Simulation summary

At the optB88-vdW level, tetragonal strontium ruthenium nitride SrRuN₂ (P4/nmm) (remark: without LO-TO splitting) shows a highest phonon wavenumber at q = 0 (without LO–TO splitting) of 694 1/cm.

At the r2SCAN meta-GGA level, rhombohedral ordered Ga₀.₂Al₀.₈P₀.₈As₀.₂ (R3m) (under 6 GPa) shows a cell length a of 3.820 angstrom, a unit-cell parameter c of 46.79 angstrom, a ρ_calc of 3.172 g/cm3, an average nearest-neighbor distance of 2.330 angstrom, a shortest P–neighbor distance in the first coordination shell of 2.321 angstrom and a d_max from P to its first coordination shell of 2.333 angstrom.

According to DFT (PBE), orthorhombic vanadium molybdenum silicide VMoSi₂ (Pmmm) has a ΔHf of -0.17 eV per atom.

At the GLLB-SC level, tetragonal ordered Hf₀.₅Ti₀.₅O₂ (P-4m2) (remark: doubtful) shows a hole effective mass (harmonic mean over directions) of 1.547 mₑ.

At the vdW-DF-C09 level, hexagonal tantalum tungsten boride TaWB₄ (P-6m2) (in the unit cell of ZrWB₄) shows an electronic DOS in a window of about ±0.4 eV centered on the Fermi energy of 0.263 states/eV per atom.

At the PW91 level, monoclinic scandium gallium oxide ScGa₃O₆ (Cm) shows a theoretical Eg^dir of 2.374 eV.

At the SCAN level, monoclinic lithium copper oxide Li₂CuO₂ (C2/c) shows an electronic DOS in a window of about ±0.2 eV centered on the Fermi energy of 0.447 states/eV per atom.

According to LAK, tetragonal titanium vanadium oxide TiVO₄ (I-4m2) (under 12 GPa) has a theoretical bandgap energy of 0.00 eV.

According to DFT (PBEsol), rhombohedral In₅Sb₄Bi (R3m) has a theoretical bandgap energy of 0.00 eV.

At the DFT (PBEsol) level, orthorhombic Hf₃SiO₈ (Immm) (+1.6% [010] uniaxial strain, lateral dimensions fixed) shows an average nearest-neighbor distance of 1.914 angstrom, a shortest Si–neighbor distance in the first coordination shell of 1.821 angstrom and a d_max from Si to its first coordination shell of 1.911 angstrom.

According to DFT (PBE), monoclinic intermetallic AuCu₃Sn₄ (P2/m) (-0.8% (001) biaxial strain) has a volume per atom of 20.4 Å³ per atom.

At the MACE-MPA-0 (machine-learned potential) level, rocksalt ScP (Fm-3m) (under 8 GPa) shows a volume per atom of 17.5 Å³ per atom. In experiments on ScP (Fm-3m) at ambient pressure, the volume is 18.74 Å³/atom (diffraction).